Calculated properties

PBE predicts that the sodium lithium tantalum oxide NaLiTa2O6 (R32) has a V/N of 11.6 A^3/atom. PET-OMAD-S (machine-learned potential) gives Ga3Al3N4As2 (Amm2) (at 20 GPa) a V/N of 12.5 A^3/atom. PBE predicts that Hf3ZrO8 (Cmmm) has a V/N of 11.0 A^3/atom. PET-OMat-S (machine-learned potential) gives Ir3Co2Al5 (C2/m) a V/N of 13.0 A^3/atom. bond-order (force field) predicts that sphalerite-type CdTe (-2.4% uniaxial strain along [111]) has a V/N of 33.7 A^3/atom. As measured, unstrained CdTe (F-43m) has a volume of 34.01 Å³/atom (diffraction). PBE predicts that Y5CoSn3 (P63/mcm) has a V/N of 26.2 A^3/atom. PBEsol predicts that the barium strontium mercury phosphide BaSrHgP2 (P3m1) has a V/N of 28.3 A^3/atom. PBEsol gives intermetallic Be12Co (I4/mmm) a V/N of 8.0 A^3/atom. MACE-MPA-0 (machine-learned potential) gives calcite-type GaBO3 (+3% biaxial strain in the (0001) plane) a V/N of 9.3 A^3/atom. Experimentally, unstrained GaBO3 (R-3c) has a volume of 8.53 Å³/atom (100 K, diffraction). r2SCAN predicts that B3 TiC has a V/N of 13.1 A^3/atom. In experiments on TiC (Fm-3m), the volume is 10.13 Å³/atom (diffraction). LDA gives ordered Cd0.5Zn0.5O (P3m1) a V/N of 13.4 A^3/atom. PBEsol predicts that ZrTiO4 (R-3m) has a V/N of 9.9 A^3/atom. r²SCAN+rVV10 gives PbSnO3 (P4mm) a V/N of 13.6 A^3/atom. Experiment gives PbSnO3 (Fd-3m) a volume of 15.39 Å³/atom (diffraction). PBE gives the indium aluminum oxide InAlO3 (P6_3/mmc) a V/N of 11.4 A^3/atom. LDA gives MgCd4S3Te2 (I4mm) a V/N of 22.2 A^3/atom. PET-MAD-S 1.6 (machine-learned potential) predicts that the magnesium scandium platinum silicide MgScPtSi (P6_3mc) (-1.5% uniaxial strain along [1-100]) has a V/N of 17.4 A^3/atom. PBEsol predicts that half-Heusler PtTiGe (F-43m) (+1.6% uniaxial strain along [001]) has a V/N of 17.4 A^3/atom. PBE+U gives the sodium manganese cobalt oxide NaMn3Co4O12 (Im-3) a V/N of 9.7 A^3/atom. PBE predicts that intermetallic Fe3CdSn (R3m) (+0.75% biaxial strain in the (0001) plane) has a V/N of 16.3 A^3/atom. SevenNet-0 (machine-learned potential) gives Mg2ZnO3 (C2/m) (-1% biaxial strain in the (001) plane) a V/N of 9.7 A^3/atom. MS2 predicts that intermetallic RbMgNdHg (F-43m) (remark: not the ground state) has a V/N of 34.3 A^3/atom. PBEsol gives intermetallic MnFe2Al (I4/mmm) (+1.5% biaxial strain in the (100) plane) a V/N of 11.2 A^3/atom. PBEsol gives ordered Mg0.5Hg0.5O (P3m1) a V/N of 14.4 A^3/atom. PBEsol predicts that intermetallic Zr2Al (I4/mcm) (-1% biaxial strain in the (001) plane) has a V/N of 20.2 A^3/atom.